DFT results

1. CaMgAg3AuIn2 (space group Cm): PBEsol density of states within about 0.4 eV of the Fermi level 0.328 states/eV per atom, energy of mixing from CaMgAu4In2 and CaMgAg4In2 in the R-3m structure -0.209 meV/atom
2. dipalladium silicide (space group P-62m, #189): r2SCAN volume 14.1 Å³ per atom; vs experimental value: volume = 13.94 Å³/atom (diffraction)
3. intermetallic Ti$_6$VCrMn$_8$ (space group I4/mmm, #139): PET-OMat-S (machine-learned potential) volume 12.8 Å³ per atom
4. intermetallic PtPd$_3$ (space group I4/mmm, #139): PET-OMAD-S (machine-learned potential) formation energy -0.03 eV per atom
5. IrNiO$_4$ (iridium nickel oxide) (space group P2/c, #13), (001) facet, slab thickness = 7.5 Å: r2SCAN magnetic moment 0.19 μB per atom
6. intermetallic RhCoNi$_4$Al$_6$ (space group Pmm2, #25), Au-on-Ni substitution (Au$_{\mathrm{Ni}}$) (site 4 of 4), 1 of 8 replaced: r2SCAN lattice constant a 2.944 Å, lattice constant b 5.798 Å, lattice constant c 8.700 Å, mean distance from the doped site to its 8 nearest neighbours 2.602 Å, change in volume per atom 3.007 %
7. ThAsS (space group P4/nmm), (100) surface, 7.9 Å film: HSEsol theoretical smallest direct gap 1.103 eV
8. MgSn$_3$O$_4$ (magnesium tin oxide) (space group C2/m, #12), two-dimensional crystal, 2-layer slab: HSE06+D3 theoretical smallest direct gap 2.307 eV
9. intermetallic Nb$_6$Mo$_5$Rh (space group C2/m, #12): LDA density of states within about 0.4 eV of the Fermi level 0.618 states/eV per atom
10. BaCuBiTe$_3$ (barium copper bismuth telluride) (space group P2$_1$/m, #11): HSE06 volume 33.9 Å³ per atom
11. HfTiWGe$_6$ (hafnium titanium tungsten germanide) (space group P2, #3): HSE06 density of states within about 0.4 eV of the Fermi level 0.246 states/eV per atom
12. ScTeSe (space group Cmcm, #63): rMS-RPBEl density of states within about 0.4 eV of the Fermi level 0.229 states/eV per atom